First-principles data

Compound; Symmetry; Case; Method; Calculated direct band gap [eV]; measured
BiSCl (bismuth sulfochloride); Pnma; on the lattice of BiSBr; PBE0@PBE; 3.319; unstrained BiSCl (Pnma): band gap 1.89 eV (experimental value quoted from Springer Materials)